Calculated properties

| Crystal | Symmetry | Case | Functional | Mean atomic volume [Å³ per atom] | measured |
|---|---|---|---|---|---|
| WSeS | P-6m2 | - | GFN1-xTB (tight binding) | 18 | - |
| tetragonal LaNaCs2Cl6 | P4/mmm, tetragonal | at 8 GPa | DFT-PBEsol | 26 | - |
| orthorhombic ordered Hf1.5Zr0.5N | Amm2, orthorhombic | at 15 GPa | PET-OMat-S (machine-learned potential) | 15 | - |
| tetragonal Sn2PbBaO6 | P4/nbm, tetragonal | - | SevenNet-0 (machine-learned potential) | 14 | - |
| hexagonal TaGe | P6_3/mmc, hexagonal | - | RPBE | 23 | - |
| hexagonal WNbS2Se2 | P-6m2, hexagonal | at 2 GPa | PBE+D3(BJ) | 19 | - |
| tetragonal GaIn5As6 | P-4m2, tetragonal | at 1 GPa | DFT-PBEsol | 27 | - |
| rhombohedral ZrAgS2 | R3m, rhombohedral | - | DFT-PBE | 20 | - |
| tetragonal Cr2YRbO6 | P4/mmm, tetragonal | spins alternating (100) planes | DFT-PBE | 11 | - |
| La2BiTiO6 | P4/mmm | at 8 GPa | CHGNet 0.3.0 (machine-learned potential) | 14 | - |
| tetragonal Al3Nb | I4/mmm, tetragonal | - | MACE-MPA-0 (machine-learned potential) | 16 | - |
| tetragonal TlCu2Te2 | I4/mmm, tetragonal | - | DFT-PBE | 25 | - |
| tetragonal ordered SrHf0.5Ti0.5O3 | I4/m, tetragonal | - | DFT-r2SCAN | 13 | - |
| WS3 | P6/mmm | - | DFT-PBE | 28 | - |
| Ga4Al2N3As3 | P3m1 | -3% biaxial strain in the (0001) plane | DFT (LDA) | 15 | - |
| trigonal SiC | P3m1, trigonal | -2.4% biaxial strain in the (10-10) plane | EDIP (force field) | 10 | unstrained SiC (R3m): volume = 10.33 Å³/atom (diffraction) |
| SnReS4 | P-6m2 | - | PBE+D3(BJ) | 20 | - |
| La2AlInGeSi | Imm2 | +1.5% uniaxial strain along [100] | DFT-PBEsol | 24 | - |
| tetragonal AlTi2La3O9 | P4/mmm, tetragonal | - | DFT-PBEsol | 12 | - |
| CdSn3O4 | P4/mmm | - | MACE-MPA-0 (machine-learned potential) | 17 | - |
| tetragonal ordered W0.75Mo0.25O3 | I4mm, tetragonal | -0.75% biaxial strain in the (100) plane | PET-OMat-S (machine-learned potential) | 14 | - |
| tetragonal InSc2N3 | I4/mmm, tetragonal | - | DFT-PBE | 12 | - |
| Co4SiGe3 | R3 | +1% biaxial strain in the (0001) plane | DFT-PBEsol | 12 | - |
| MgO | - | +3% biaxial strain in the (001) plane | DFT-PBE | 10 | unstrained MgO (Fm-3m): volume = 9.33 Å³/atom (298 K, diffraction) |